Calculated properties

Q: What does PBEsol give for tetragonal copper zinc tin sulfide (space group #121)?
A: The volume is 19.4 Å³/atom.
Experiment gives Cu2ZnSnS4 (I-4) a volume of 20.02 Å³/atom (293 K, diffraction).